Formula & Symmetry & Theory & Random phase approximation (RPA) bulk modulus B [GPa] & experiment \\
\hline
ordered Ga₀.₅Al₀.₅Sb & R3m, No. 160 & the RPA on the bulk modulus (on r²SCAN's orbitals) & 57.9 & - \\
YNiP₂ & I4̄m2, No. 119 & the RPA on the bulk modulus (on r²SCAN's orbitals) & 125 & - \\
Mg₂ZnS₃ & Cc, No. 9 & the RPA on the bulk modulus (on r²SCAN's orbitals) & 67.3 & - \\
Sr2SiS4 & P21/m & the RPA on the bulk modulus (on r²SCAN's orbitals) & 41.4 & - \\
Ag2HgSiS4 & I-42m & the RPA on the bulk modulus (on r²SCAN's orbitals) & 66.6 & - \\
Li₂AcIn & Fm3̄m, No. 225 & the RPA on the bulk modulus (on r²SCAN's orbitals) & 39.7 & - \\
Hf₃ZnO & Cmcm, No. 63 & the RPA on the bulk modulus (on r²SCAN's orbitals) & 158.7 & - \\
double perovskite Ba₂YSbO₆ & Fm3̄m, No. 225 & the RPA on the bulk modulus (on r²SCAN's orbitals) & 147 & - \\
cubic TiC & - & the RPA on the bulk modulus (on r²SCAN's orbitals) & 260 & bulk modulus = 242 GPa (NaCl structure, from elastic constants) \\
MgBeSe₂ & I4̄2d, No. 122 & the RPA on the bulk modulus (on r²SCAN's orbitals) & 65 & - \\
K2NaOBr & P4/mmm & the RPA on the bulk modulus (on PBEsol's orbitals) & 24.5 & - \\
Y₂CuS & Cmcm, No. 63 & the RPA on the bulk modulus (on r²SCAN's orbitals) & 92.9 & - \\
ordered CuTe₀.₅S₀.₅ & P4̄m2, No. 115 & the RPA on the bulk modulus (on r²SCAN's orbitals) & 72.3 & - \\
YCo2Si2 & I4/mmm & the RPA on the bulk modulus (on r²SCAN's orbitals) & 153.7 & - \\
Ag₂HgSiTe₃Se & Cm, No. 8 & the RPA on the bulk modulus (on r²SCAN's orbitals) & 36.2 & - \\
Zr₆Ni₂N & C2/m, No. 12 & the RPA on the bulk modulus (on r²SCAN's orbitals) & 134 & - \\
NiAgBi₂ & P3̄m1, No. 164 & the RPA on the bulk modulus (on r²SCAN's orbitals) & 78.3 & - \\
monoclinic Pt₃Si & - & the RPA on the bulk modulus (on r²SCAN's orbitals) & 233 & - \\
HfZr₂C₂ & C2/c, No. 15 & the RPA on the bulk modulus (on r²SCAN's orbitals) & 175 & - \\
SrNi₄Sn₂ & I4/mcm, No. 140 & the RPA on the bulk modulus (on r²SCAN's orbitals) & 108.3 & - \\
andalusite (Al₂SiO₅) & - & the RPA on the bulk modulus (on r²SCAN's orbitals) & 154 & bulk modulus = 162 GPa (andalusite, 300 K) \\
MgNi₂Si₂ & Cmcm, No. 63 & the RPA on the bulk modulus (on r²SCAN's orbitals) & 125 & - \\
cubic NbC & - & the RPA on the bulk modulus (on r²SCAN's orbitals) & 311 & bulk modulus = 307 GPa (initial value from lattice parameter compression, shock-based marker pressure scale, high-pressure X-ray diffraction) \\
ZnBeTe₂ & I4̄2d, No. 122 & the RPA on the bulk modulus (on r²SCAN's orbitals) & 56.6 & - \\
Ti3O & P-31c & the RPA on the bulk modulus (on r²SCAN's orbitals) & 161 & - \\
AlSiCN & Pmc21 & the RPA on the bulk modulus (on r²SCAN's orbitals) & 213.9 & - \\
Nb₅Cu₄Si₄ & I4/m, No. 87 & the RPA on the bulk modulus (on r²SCAN's orbitals) & 194 & - \\
Sr2SnS4 & Ama2 & the RPA on the bulk modulus (on r²SCAN's orbitals) & 36.4 & - \\
TaWB2 & Amm2 & the RPA on the bulk modulus (on r²SCAN's orbitals) & 327 & Ta0.5W0.5B (alloy, Cmcm): bulk modulus = 337 GPa (radial X-ray diffraction in a diamond-anvil cell) \\
ordered Hf₁.₅Zr₀.₅C & R3̄m, No. 166 & the RPA on the bulk modulus (on r²SCAN's orbitals) & 154 & - \\
Li4BaSb2 & R-3m & the RPA on the bulk modulus (on r²SCAN's orbitals) & 32 & - \\
Y5GeSe4 & I4/m & the RPA on the bulk modulus (on r²SCAN's orbitals) & 81.3 & - \\